According to PBE, NiSn₄ (space group #68) (remark: doubtful: it includes the strain energy of another functional's geometry) has a formation energy of -0.08 eV per atom.
According to MACE-MPA-0+D3(BJ) (machine-learned potential), Sb₄Se₃Te₃ (space group #6) has a formation energy of -0.21 eV per atom.
At the LDA level, AlInN₅Sc₃ (space group #44) (remark: doubtful: it includes the strain energy of another functional's geometry) shows a formation energy of -1.84 eV per atom.
At the LDA level, BiNa₆Sb (space group #187) (remark: doubtful: it includes the strain energy of another functional's geometry) shows a formation energy of -0.43 eV per atom.
According to r2SCAN+rVV10, a freestanding sheet of PtS₂ (space group #164) (1L nanosheet) (remark: doubtful: it includes the strain energy of another functional's geometry) has a formation energy of -0.44 eV per atom.
According to r2SCAN, BiGe₂SbSe₃Te₂ (space group #8) (remark: doubtful: it includes the strain energy of another functional's geometry) has a formation energy of -0.15 eV per atom.
According to PET-OMat-S (machine-learned potential), Co₂Fe₃ (space group #69) has a formation energy of 0.01 eV per atom.
According to optB88-vdW, TiNb2Co4Al5 (space group Pm) (remark: doubtful: it includes the strain energy of another functional's geometry) has a formation energy of -0.31 eV per atom.
At the r2SCAN level, Cu₂IN₂Sc (space group #187) shows a formation energy of -0.26 eV per atom.
At the RPBE level, AlNb₄Te₈ (space group #216) (remark: doubtful: it includes the strain energy of another functional's geometry) shows a formation energy of -0.44 eV per atom.
According to PET-OMat-S (machine-learned potential), Sc2Ge2Se3S2 (space group P-3m1) (remark: doubtful: it includes the strain energy of another functional's geometry) has a formation energy of -1.01 eV per atom.
At the WC level, La₄Pb₃ (space group #220) shows a formation energy of -0.63 eV per atom. As measured, it has a formation enthalpy of -489.1 kJ/mol (300 K, direct isoperibol calorimetry).
At the PBE level, AlGaP₂ (space group #160) (remark: doubtful: it includes the strain energy of another functional's geometry) shows a formation energy of -0.55 eV per atom.
According to LDA, S₄SnZr (space group #10) (remark: doubtful: it includes the strain energy of another functional's geometry) has a formation energy of -1.03 eV per atom.
According to PET-OMat-S (machine-learned potential), RuCuAl4 (space group I422) has a formation energy of -0.32 eV per atom.
At the MACE-MPA-0 (machine-learned potential) level, BaClH (space group #129) shows a formation energy of -1.68 eV per atom.
At the PBE level, MgCdZn2O4 (space group Pm) shows a formation energy of -1.62 eV per atom.
At the PBEsol level, HfSn (space group #198) shows a formation energy of -0.36 eV per atom.
At the revTPSS level, As₃Hf₂Ni₈P (space group #38) (remark: doubtful: it includes the strain energy of another functional's geometry) shows a formation energy of -0.63 eV per atom.
According to PBE, Sr4Bi2O (space group I4/mmm) has a formation energy of -1.49 eV per atom.
According to r2SCAN, Ga2AlInAs2Bi2 (space group Pm) (remark: doubtful: it includes the strain energy of another functional's geometry) has a formation energy of -0.20 eV per atom.
According to PBE, WMoSe4 (space group Pmmn) (remark: doubtful: it includes the strain energy of another functional's geometry) has a formation energy of -0.58 eV per atom.
According to PBEsol, O₆SnTi₂ (space group #21) has a formation energy of -2.47 eV per atom.
At the optB88-vdW level, GeHf₂O₈Ti (space group #3) shows a formation energy of -3.14 eV per atom.
According to r2SCAN+rVV10, B20 NiSi (space group P213) (remark: doubtful: it includes the strain energy of another functional's geometry) has a formation energy of -0.39 eV per atom. In experiments on NiSi (Pnma), the formation enthalpy is -85.3 kJ/mol (298 K).
At the PBE level, HfRe₆V₂Zr₃ (space group #156) shows a formation energy of -0.39 eV per atom.
At the LDA level, S₂Se₂SnZr (space group #10) (remark: doubtful: it includes the strain energy of another functional's geometry) shows a formation energy of -0.98 eV per atom.
At the SevenNet-l3i5 (machine-learned potential) level, LaCu2Ge2 (space group I4/mmm) shows a formation energy of -0.56 eV per atom.
At the r2SCAN level, CdHgPbSeTe₂ (space group #8) shows a formation energy of -0.41 eV per atom.
At the r2SCAN level, a freestanding sheet of GeSe₃Sn₂Te₃ (remark: doubtful: it includes the strain energy of another functional's geometry) shows a formation energy of -0.13 eV per atom.
At the MACE-MPA-0 (machine-learned potential) level, Ge₃H₄SnV₄ (space group #187) (remark: doubtful: it relaxed to a cell whose proportions differ from the given one's by over 8%) shows a formation energy of -0.13 eV per atom.
According to PBEsol, CaO₃Ti (space group #148) has a formation energy of -3.23 eV per atom. As measured, CaO3Ti (orthorhombic perovskite, Pnma) has a formation enthalpy of -1660.6 kJ/mol (298 K).